Simulation summary

crystal  space group  case  measured  functional  remark  result
PtSi  -  (010) film, about 7 Å thick, with Ti for the outermost Pt  -  DFT (PBEsol)  -  net magnetization 0.00 μB per atom
PtTiZr2Si4  No. 6  Nb substituting for Zr (15-fold site), with 12.5% niobium  -  DFT (r2SCAN)  -  N(E) within ~0.4 eV of E_F 0.481 states/eV per atom
ordered Sn0.5Ge0.5Bi2Se4  No. 8  -  -  PET-OMAD-S+D3(BJ) (machine-learned potential)  -  heat of formation -0.36 eV per atom
Cr3Si  No. 223  Ga substituting for Si, on 1 of 8 sublattice sites  -  LAK  doubtful: it includes the strain energy of another functional's geometry  energy of substitution 1.20 eV
ordered Hf0.25Zr0.25Ti0.5O2  No. 82  -  -  SevenNet-l3i5 (machine-learned potential)  -  heat of formation -3.22 eV per atom
Zn3Al2S6  R3  -  -  SCAN  doubtful: it includes the strain energy of another functional's geometry  heat of formation -1.12 eV per atom
(1 1 0) anatase-type ZrO2 surface  -  4.2 Å thin film  bulk ZrO2 (monoclinic, P21/c): smallest direct gap = 5.3 eV (electron energy loss spectroscopy)  HSE06@PBE  -  calculated minimum vertical band gap 4.725 eV
(1 1 0) chalcopyrite-type ZnGeP2 surface  -  5.8 Å thin film  -  SevenNet-0 (machine-learned potential)  -  surface formation energy 0.61 J/m²
(1 0 0) AgCo3 surface  No. 59  8.2 Å thin film  -  PET-OMat-S (machine-learned potential)  -  surface formation energy 1.56 J/m²
TiS2  No. 164  sheet, 1 ML  -  MACE-MPA-0 (machine-learned potential)  doubtful: it includes the strain energy of another functional's geometry  heat of formation -1.28 eV per atom
(1 1 0) beta-Sn surface  No. 141  8.2 Å thin film  Sn (I41/amd): mean surface energy = 0.685 J/m² (at the melting point)  DFT (LDA)  doubtful: it includes the strain energy of another functional's geometry  surface formation energy 0.75 J/m²
(0 1 0) Si2GeN4 surface  No. 11  4.4 Å thin film  -  HSE06@PBE  -  ionization potential 6.77 eV